DFT results

beta′-MoO3 (space group P21/c), +6.75% shear strain between [010] and [001] / r²SCAN (remark: without LO-TO splitting) / highest zone-center phonon: 1026 cm⁻¹; vs measured: unstrained MoO3 (Pnma): highest zone-centre phonon 996 cm⁻¹ (298 K, b_u Mo-O stretch, infrared)
monoclinic Sn5GeSi3C3 (space group Cm, monoclinic), (010) in-plane biaxial strain of -1% / r2SCAN+SOC / density of states within about 0.4 eV of the Fermi level: 0.083 states/eV per atom
Cs2HgFBr3 (space group Immm) / GGA-PBEsol / calculated band gap: 1.30 eV
Al3Au2Zn (space group P4/mmm) / PET-OMAD-S (machine-learned potential) (remark: without LO-TO splitting) / highest zone-center phonon: 338 cm⁻¹
tetragonal Na2Cd2F4BrCl (space group I4mm, tetragonal) / r²SCAN (remark: without LO-TO splitting) / highest zone-center phonon: 461 cm⁻¹
V6Sn2O (space group Fm-3m) / r²SCAN / calculated band gap: 0.00 eV
WTi3Si4 (space group Pmm2) / GGA-PBEsol / density of states within about 0.2 eV of the Fermi level: 0.496 states/eV per atom / shear modulus (Hill average): 63.92 GPa / Young's modulus (Hill average): 169.7 GPa / Poisson's ratio (Hill average): 0.328 / longitudinal speed of sound in a polycrystal: 6.290 km/s / transverse speed of sound in a polycrystal: 3.185 km/s
SrCaO4 (space group P2/c) / SevenNet-0 (machine-learned potential) / formation energy: -1.94 eV per atom
cubic intermetallic HfPdCuSn (space group F-43m, cubic) / HSE12s / density of states within about 0.2 eV of the Fermi level: 0.288 states/eV per atom / mean Fermi velocity: 8.191 10⁵ m/s / shear modulus (Hill average): 38.50 GPa / Young's modulus (Hill average): 106.1 GPa / elastic constant C11: 165.0 GPa / elastic constant C12: 134.1 GPa
tetragonal lanthanum iridium gallium nitride (LaIrGaN) (space group P4/nmm, tetragonal) / BEEF-vdW / volume: 17.9 Å³ per atom
monoclinic ZnCdSSe (space group Cm, monoclinic), under an applied pressure of 0.5 GPa / r2SCAN0 / calculated band gap: 3.10 eV; vs measured: Cd0.5Zn0.5S0.5Se0.5 (wurtzite, P63mc): band gap 2.43 eV (film, 300 K, optical transmission)
monoclinic Ag2CdGeSe2Te2 (space group C2, monoclinic), -1% uniaxial strain parallel to [010] / r²SCAN / lowest optical phonon at the zone centre (negative if imaginary): 28.00 cm⁻¹
monoclinic Sn2TeSe5S (space group Cm, monoclinic) / rVV10 / formation energy: -0.22 eV per atom
tetragonal Y2O2Se (space group I4/mmm, tetragonal) / HSE / lattice constant a: 3.813 Å / lattice constant c: 12.07 Å / density: 5.462 g/cm³ / mean distance to the nearest neighbour: 2.427 Å / mean distance from Y to its 4 nearest neighbours: 2.209 Å
tetragonal intermetallic Ta5Nb (space group P4/mmm, tetragonal) / MACE-MPA-0 (machine-learned potential) (remark: without LO-TO splitting) / highest zone-center phonon: 178 cm⁻¹
orthorhombic calcium aluminum sulfide (CaAl2S4) (space group Cccm, orthorhombic) / DD-RSH-CAM / calculated band gap: 5.66 eV; vs measured: CaAl2S4 (Fddd): optical gap 4.83 eV (at 13 K, by optical absorption, on a single crystal)